{"compound": "monoclinic Ga2AlSb3", "space_group": "#8", "system": "neutral point defect V_Sb (next to 1 Al and 3 Ga), supercell size: 30 atoms, reference: pure elements", "method": "DFT-PBEsol", "remark": "doubtful", "defect formation enthalpy ΔH_f [eV]": 2.90}
{"compound": "monoclinic zirconium titanate", "space_group": "#13", "system": "(001) surface, d_slab = 7.7 Å", "method": "DFT (LDA)", "γ_surf [J/m2]": 1.29}
{"compound": "rhombohedral alumina", "space_group": "#160", "system": "(11-20) surface, d_slab = 6.0 Å", "method": "DFT (LDA)", "valence band maximum below the vacuum level [eV]": 6.88}
{"compound": "trigonal AlGaB2P4", "space_group": "#156", "system": "neutral point defect B_P (site 2 of 4), supercell of 32 atoms", "method": "DFT-PBEsol", "displacement d_max of the most displaced host atom [Å]": 0.238}
{"compound": "CsCl-type LaHg", "method": "revPBE", "remark": "doubtful", "mean density of states in a window of roughly ±0.4 eV centred on E_F [states/eV per atom]": 1.103}
{"compound": "Ti2CuAl", "space_group": "Pmmm", "system": "(110) surface, 4.7 Å film", "method": "DFT-PBE", "work function φ [eV]": 4.51}
{"compound": "rhombohedral CdZnTe2", "space_group": "#160", "system": "(11-20) surface, d_slab = 4.5 Å", "method": "PET-OMat-S (machine-learned potential)", "γ_surf [J/m2]": 0.15}
{"compound": "tetragonal RhPt", "space_group": "#123", "system": "(110) surface, d_slab = 7.7 Å", "method": "DFT-PBE", "mean density of states in a window of roughly ±0.2 eV centred on E_F [states/eV per atom]": 1.608}
{"compound": "monoclinic Ge2BiSb3Te8", "space_group": "#8", "system": "ultrathin sheet, layer number N = 1", "method": "r2SCAN+rVV10", "remark": "doubtful: it includes the strain energy of another functional's geometry", "heat of formation [eV/atom]": -0.07}
{"compound": "trigonal Cs4Au6S5", "space_group": "#157", "system": "neutral point defect V_Au, supercell of 30 atoms", "method": "HSEsol", "calculated largest gap near E_F [eV]": 2.433, "calculated gap between the highest occupied and lowest unoccupied levels [eV]": 0.213, "M_tot per cell [μB]": 1, "maximum atom-resolved spin moment [μB]": 0.270}
{"compound": "hexagonal Ca2SbBr", "space_group": "#187", "system": "(11-20) surface, d_slab = 5.3 Å", "method": "PBE+D3(BJ)", "remark": "doubtful: it includes the strain energy of another functional's geometry", "γ_surf [J/m2]": 0.40}
{"compound": "alpha′-CoFe", "system": "(110) surface, d_slab = 11.9 Å", "method": "DFT-PBEsol", "γ_surf [J/m2]": 2.62}
{"compound": "tetragonal BST50", "space_group": "#123", "method": "rigid-ion Morse (force field)", "volume [A^3/atom]": 12.4}
{"compound": "FeTi2S4", "space_group": "C2/m", "system": "(001) surface, 15.2 Å film", "method": "DFT-PBEsol", "γ_surf [J/m2]": 1.71}
{"compound": "monoclinic Pb5S4Se", "space_group": "#12", "method": "PET-OMat-S (machine-learned potential)", "polycrystalline shear modulus in the Voigt-Reuss-Hill approximation [GPa]": 25.49, "E_Hill [GPa]": 65.20, "ν (Hill average)": 0.279, "longitudinal sound velocity v_l (polycrystalline) [km s⁻¹]": 3.336, "S-wave velocity of the polycrystalline material [km s⁻¹]": 1.848, "Debye temperature derived from elastic moduli [K]": 202.7}
{"compound": "orthorhombic Ga3Al2AsSb4", "space_group": "#44", "method": "SevenNet-0 (machine-learned potential)", "softest optical mode frequency at q = 0 (negative if unstable) [cm-1]": 41.59}
{"compound": "Rb2Cs2Se3S3", "space_group": "Cm", "method": "DFT-PBE", "min. internuclear distance [Å]": 2.107}
{"compound": "monoclinic Pt2GeSi", "space_group": "#11", "method": "optB88-vdW", "volume [A^3/atom]": 16.6}
{"compound": "rhombohedral InGaO3", "space_group": "#161", "method": "DFT (LDA)", "remark": "doubtful: it includes the strain energy of another functional's geometry", "heat of formation [eV/atom]": -2.01}
{"compound": "Mg4SiGe3N8", "space_group": "P1", "method": "DFT-PBEsol", "remark": "doubtful: it includes the strain energy of another functional's geometry", "enthalpy of mixing ΔH_mix from the Pna21 end members MgGeN2 and MgSiN2 [meV/atom]": 3.451}
{"compound": "cubic Rb3CsCl3I", "space_group": "#221", "system": "point defect Te_I, substitution level 1/4", "method": "DFT-PBE", "M_tot per cell [μB]": 0.998, "maximum atom-resolved spin moment [μB]": 0.419}
{"compound": "orthorhombic tin monoxide", "space_group": "#31", "system": "ultrathin sheet, 2-layer stack", "method": "PBE+D3(BJ)", "average distance from each atom to its closest neighbor [Å]": 2.152, "separation of the outermost nuclei along the surface normal [Å]": 8.459, "mean interlayer distance [Å]": 5.769}
{"compound": "InSe", "space_group": "R3m", "method": "optB86b-vdW", "remark": "doubtful: it includes the strain energy of another functional's geometry", "heat of formation [eV/atom]": -0.48, "experimental value": "formation enthalpy = -118 kJ/mol (at 298 K)"}
{"compound": "3R-gallium selenide", "system": "neutral point defect Se_i, supercell of 28 atoms", "method": "HSE06@PBE", "calculated largest gap near E_F [eV]": 1.298, "calculated gap between the highest occupied and lowest unoccupied levels [eV]": 1.298, "experimental value": "undoped GaSe (R3m): band gap = 2.0 eV"}